DFT results

Pt2ZrO6 (P42/mnm) by a learned potential, on a structure that the potential relaxed and DFT didn't -> MLIP-relaxed volume (no DFT relaxation) 11.40 Å³ per atom, MLIP formation energy (MLIP-relaxed structure, no DFT relaxation) -1.601 eV atom⁻¹, ML-potential decomposition energy (negative if stable, structure relaxed by the potential and not by DFT) 62 meV atom⁻¹
cubic Ba₃ZrOH₈ (Pm3̄m, cubic) by a learned potential, on a structure that the potential relaxed and DFT didn't -> MLIP-relaxed volume (no DFT relaxation) 14.61 Å³ per atom, MLIP formation energy (MLIP-relaxed structure, no DFT relaxation) -0.756 eV atom⁻¹, ML-potential decomposition energy (negative if stable, structure relaxed by the potential and not by DFT) 223 meV atom⁻¹
tetragonal Ti₂NbGaH (P4₂/mmc, tetragonal) by a learned potential, on a structure that the potential relaxed and DFT didn't -> MLIP-relaxed volume (no DFT relaxation) 13.73 Å³ per atom, MLIP formation energy (MLIP-relaxed structure, no DFT relaxation) -0.343 eV atom⁻¹, ML-potential decomposition energy (negative if stable, structure relaxed by the potential and not by DFT) 63 meV atom⁻¹
cubic PbP (Fm3̄m, cubic) by a learned potential, on a structure that the potential relaxed and DFT didn't -> MLIP-relaxed volume (no DFT relaxation) 23.18 Å³ per atom, MLIP formation energy (MLIP-relaxed structure, no DFT relaxation) 0.231 eV atom⁻¹, ML-potential decomposition energy (negative if stable, structure relaxed by the potential and not by DFT) 232 meV atom⁻¹
tetragonal ScMg₃N (P4/nmm, tetragonal) by a learned potential, on a structure that the potential relaxed and DFT didn't -> MLIP-relaxed volume (no DFT relaxation) 17.94 Å³ per atom, MLIP formation energy (MLIP-relaxed structure, no DFT relaxation) -0.794 eV atom⁻¹, ML-potential decomposition energy (negative if stable, structure relaxed by the potential and not by DFT) 56 meV atom⁻¹
cubic LiZrPtTl (F4̄3m, cubic) by a learned potential, on a structure that the potential relaxed and DFT didn't -> MLIP-relaxed volume (no DFT relaxation) 17.09 Å³ per atom, MLIP formation energy (MLIP-relaxed structure, no DFT relaxation) -0.648 eV atom⁻¹, ML-potential decomposition energy (negative if stable, structure relaxed by the potential and not by DFT) 54 meV atom⁻¹
trigonal Re₂AgB₃ (P3̄m1, trigonal) by a learned potential, on a structure that the potential relaxed and DFT didn't -> MLIP-relaxed volume (no DFT relaxation) 10.79 Å³ per atom, MLIP formation energy (MLIP-relaxed structure, no DFT relaxation) -0.270 eV atom⁻¹, ML-potential decomposition energy (negative if stable, structure relaxed by the potential and not by DFT) 39 meV atom⁻¹
SnGeSe2 (P213) by a learned potential, on a structure that the potential relaxed and DFT didn't -> MLIP-relaxed volume (no DFT relaxation) 24.35 Å³ per atom, MLIP formation energy (MLIP-relaxed structure, no DFT relaxation) -0.324 eV atom⁻¹, ML-potential decomposition energy (negative if stable, structure relaxed by the potential and not by DFT) 58 meV atom⁻¹
AgRh3As2Se6 (R-3) by a learned potential, on a structure that the potential relaxed and DFT didn't -> MLIP-relaxed volume (no DFT relaxation) 18.45 Å³ per atom, MLIP formation energy (MLIP-relaxed structure, no DFT relaxation) -0.449 eV atom⁻¹, ML-potential decomposition energy (negative if stable, structure relaxed by the potential and not by DFT) 68 meV atom⁻¹
NbVNi (P4/mbm) by a learned potential, on a structure that the potential relaxed and DFT didn't -> MLIP-relaxed volume (no DFT relaxation) 14.20 Å³ per atom, MLIP formation energy (MLIP-relaxed structure, no DFT relaxation) -0.068 eV atom⁻¹, ML-potential decomposition energy (negative if stable, structure relaxed by the potential and not by DFT) 100 meV atom⁻¹
orthorhombic Ba₃AlN₃ (Cmce, orthorhombic) by a learned potential, on a structure that the potential relaxed and DFT didn't -> MLIP-relaxed volume (no DFT relaxation) 19.05 Å³ per atom, MLIP formation energy (MLIP-relaxed structure, no DFT relaxation) -0.793 eV atom⁻¹, ML-potential decomposition energy (negative if stable, structure relaxed by the potential and not by DFT) 94 meV atom⁻¹
cubic diplatinum silicide (Fm3̄m, cubic) by a learned potential, on a structure that the potential relaxed and DFT didn't -> MLIP-relaxed volume (no DFT relaxation) 15.09 Å³ per atom, MLIP formation energy (MLIP-relaxed structure, no DFT relaxation) -0.653 eV atom⁻¹, ML-potential decomposition energy (negative if stable, structure relaxed by the potential and not by DFT) -67 meV atom⁻¹ [lab value: Pt2Si (I4/mmm): volume = 15.49 Å³/atom (diffraction), formation enthalpy = -190 kJ/mol (298.15 K, calorimetry)]